[PET-OMat-S (machine-learned potential)] orthorhombic ScNbGe2 (Pmn21, #31): K0 = 116 GPa
[DFT-PBE] tetragonal Tm2FeCo3Ge4 (P-4m2, #115): formation energy from the elements = -0.56 eV atom⁻¹
[DFT (LDA)] monoclinic ZrTiS2Se2 (Pm, #6), +2.4% biaxial strain in (100), no Poisson relaxation: electronic DOS in a window of about ±0.2 eV centered on the Fermi energy = 0.108 states/eV per atom
[SevenNet-l3i5 (machine-learned potential)] orthorhombic HfSi3O8 (Immm, #71): G_VRH = 130.5 GPa, Young's modulus (Voigt–Reuss–Hill average) = 332.6 GPa
[DFT-PBEsol] InGaScAlO6 (Cm), +3% uniaxial strain along [010], other dimensions held: total energy per atom referenced to zero strain = 8.197 meV atom⁻¹, stress along the uniaxial loading direction (positive for tension) = 8.166 GPa
[AM05] B6P (R-3m), at 1.5 GPa: calculated lowest direct bandgap = 2.432 eV
[GFN1-xTB (tight binding)] Bi3Te2Se (P3m1), -2.4% biaxial strain in the (0001) plane, other dimensions held: total energy per atom referenced to zero strain = 16.42 meV atom⁻¹, average in-plane stress (tensile positive) = -3.923 GPa
[DFT-PBEsol] trigonal AgCuAl (P3m1, #156): lowest Γ-point phonon frequency excluding acoustic modes (imaginary reported as negative) = 83.14 1/cm
[rigid-ion Morse (force field)] Sr2SnZrO6 (P4/mmm), at 12 GPa: cell volume per atom = 13.1 A^3/atom
[DFT-PBE] monoclinic Pt2Ni2SiGe3 (Pm, #6): electronic DOS in a window of about ±0.2 eV centered on the Fermi energy = 0.346 states/eV per atom
[MACE-MPA-0 (machine-learned potential)] rhombohedral YLuAl2O6 (R3, #146): formation energy from the elements = -3.31 eV atom⁻¹
[SevenNet-0 (machine-learned potential)] tetragonal FeNi6Al (P4/mmm, #123): K0 = 186 GPa
[DFT-PBE] La2RuAlO6 (I4/m): net magnetic moment μ = 0.10 μB per atom
[DFT-PBEsol] cubic Ti3GaN4 (Pm-3m, #221), fixed ScTi3N4 cell: electronic DOS in a window of about ±0.2 eV centered on the Fermi energy = 0.456 states/eV per atom
[PBE0@PBE] monoclinic SnSi2O6 (C2, #5), +1.6% biaxial strain in (001), no Poisson relaxation: calculated lowest direct bandgap = 6.184 eV
[DFT-PBEsol] TiSi5C6 (P3m1): lowest Γ-point phonon frequency excluding acoustic modes (imaginary reported as negative) = 88.27 1/cm
[PET-OMat-S (machine-learned potential)] rhombohedral ordered In0.5Sc0.5N (R3m, #160): formation energy from the elements = -0.81 eV atom⁻¹
[DFT (LDA)] monoclinic Fe3CoNi8 (P2/m, #10), ε_[001] = +2.25%, uniaxial: electronic DOS in a window of about ±0.4 eV centered on the Fermi energy = 0.835 states/eV per atom, spin polarization near EF = -58.61 %, largest atomic spin magnetic moment = 3.027 μ_B
[DFT-r2SCAN] trigonal ZrWMo4N6 (P3m1, #156), ε_[1-100] = +3%, uniaxial: electronic DOS in a window of about ±0.4 eV centered on the Fermi energy = 0.420 states/eV per atom, total energy per atom referenced to zero strain = 12.32 meV atom⁻¹, stress along the uniaxial loading direction (positive for tension) = 12.88 GPa
[vdW-DF-C09] RbAlPBr (Cc), +1.5% biaxial strain in the (100) plane: calculated lowest direct bandgap = 2.005 eV
[DFT-r2SCAN] HgNiC2O6 (R-3): largest atomic spin magnetic moment = 1.720 μ_B
[MACE-MPA-0 (machine-learned potential)] Co7Rh (Amm2): K0 = 207 GPa
[DFT-PBEsol] monoclinic In6GaAlAs8 (Pm, #6): mean radius of the first coordination shell around the arsenic site = 2.593 Å
[DFT (LDA)] monoclinic Hg3Bi2S2Cl8 (C2/m, #12): calculated lowest direct bandgap = 2.630 eV; vs measured: band gap 3.26 eV (optical measurement)